First-principles data

PET-MAD-S 1.6 (machine-learned potential) run on cubic PbHfO3 [Pm-3m] (remark: without LO-TO splitting) finished: highest zone-center phonon frequency = 573 cm⁻¹
SevenNet-l3i5 (machine-learned potential) run on hexagonal Na3P [P63/mmc] (remark: without LO-TO splitting) finished: highest zone-center phonon frequency = 222 cm⁻¹
WC run on cubic Laves phase ScAl₂, biaxially strained by +1.5% in the (001) plane (remark: without LO-TO splitting) finished: highest zone-center phonon frequency = 466 cm⁻¹
PET-OMAD-S (machine-learned potential) run on α-quartz SiO₂ [#154], biaxially strained by -1% in the (0001) plane (remark: without LO-TO splitting) finished: highest zone-center phonon frequency = 1123 cm⁻¹ [experiment: unstrained SiO2 (P3221): highest zone-centre phonon = 1157 cm⁻¹ (1.5 K, infrared reflectivity fit)]
GFN1-xTB (tight binding) run on Ge₃C [#160] (remark: without LO-TO splitting) finished: highest zone-center phonon frequency = 509 cm⁻¹
PBE+D3(BJ) run on CuAu-I ordered InGaAs2 [P-4m2], +3% uniaxial strain along [110], other dimensions held (remark: without LO-TO splitting) finished: highest zone-center phonon frequency = 235 cm⁻¹
DFT (PBE) run on wurtzite AlN, uniaxially strained by +3.6% along [112̄0] (remark: without LO-TO splitting) finished: highest zone-center phonon frequency = 698 cm⁻¹ [experiment: AlN (F-43m): highest zone-centre phonon = 646 cm⁻¹ (film, infrared spectroscopic ellipsometry)]
PET-OMat-S (machine-learned potential) run on cubic perovskite CaSnO₃ [#221] (remark: without LO-TO splitting) finished: highest zone-center phonon frequency = 706 cm⁻¹
PBE+D3(BJ) run on GeSiO₄ [#65] (remark: without LO-TO splitting) finished: highest zone-center phonon frequency = 859 cm⁻¹
MACE-MPA-0 (machine-learned potential) run on Na₂CdGeO₄ [#25] (remark: without LO-TO splitting) finished: highest zone-center phonon frequency = 551 cm⁻¹
DFT (PBEsol) run on CsBMo₂O₈ [#164] (remark: without LO-TO splitting) finished: highest zone-center phonon frequency = 1013 cm⁻¹
DFT (PBE) run on δ-TiN, biaxially strained by +2.4% in the (001) plane (remark: without LO-TO splitting) finished: highest zone-center phonon frequency = 528 cm⁻¹
RPBE run on lithium oxide (Li₂O) [#224] (remark: without LO-TO splitting) finished: highest zone-center phonon frequency = 723 cm⁻¹ [experiment: Li2O (antifluorite, Fm-3m): highest zone-centre phonon = 520 cm⁻¹ (powder, Raman spectroscopy)]
rVV10 run on SnGeS₂ [#31] (remark: without LO-TO splitting) finished: highest zone-center phonon frequency = 294 cm⁻¹
MACE-MPA-0 (machine-learned potential) run on yttrium iron oxide (YFeO₃) [#148] (remark: without LO-TO splitting) finished: highest zone-center phonon frequency = 582 cm⁻¹
SevenNet-l3i5 (machine-learned potential) run on barium manganese oxide (BaMn₄O₈) [#166] (remark: without LO-TO splitting) finished: highest zone-center phonon frequency = 558 cm⁻¹
GFN1-xTB (tight binding) run on Al₄As₃Bi [#156] (remark: without LO-TO splitting) finished: highest zone-center phonon frequency = 329 cm⁻¹
MACE-MPA-0 (machine-learned potential) run on CdSiCS [#156] (remark: without LO-TO splitting) finished: highest zone-center phonon frequency = 697 cm⁻¹
DFT-LDA run on tin lead sulfide (SnPb₃S₄) [#65] (remark: without LO-TO splitting) finished: highest zone-center phonon frequency = 248 cm⁻¹
PBE+D3(BJ) run on indium gallium sulfide (InGaS₂) [#187] (remark: without LO-TO splitting) finished: highest zone-center phonon frequency = 333 cm⁻¹
rigid-ion Morse (force field) run on barium zirconium tin oxide (Ba₃ZrSn₂O₉) [#123] (remark: without LO-TO splitting) finished: highest zone-center phonon frequency = 863 cm⁻¹
rigid-ion Morse (force field) run on scandium zinc aluminum oxide (ScZnAlO₄) [#160], biaxially strained by -2% in the (0001) plane (remark: without LO-TO splitting) finished: highest zone-center phonon frequency = 817 cm⁻¹
PET-OMat-S (machine-learned potential) run on RuCu [Cmmm] (remark: without LO-TO splitting) finished: highest zone-center phonon frequency = 242 cm⁻¹
DFT (PBEsol) run on zinc selenide (ZnSe) [#186], lattice fixed to that of ZnS (remark: without LO-TO splitting) finished: highest zone-center phonon frequency = 278 cm⁻¹ [experiment: unstrained ZnSe (zinc blende, F-43m): highest zone-centre phonon = 205 cm⁻¹ (powder, 300 K, Raman scattering)]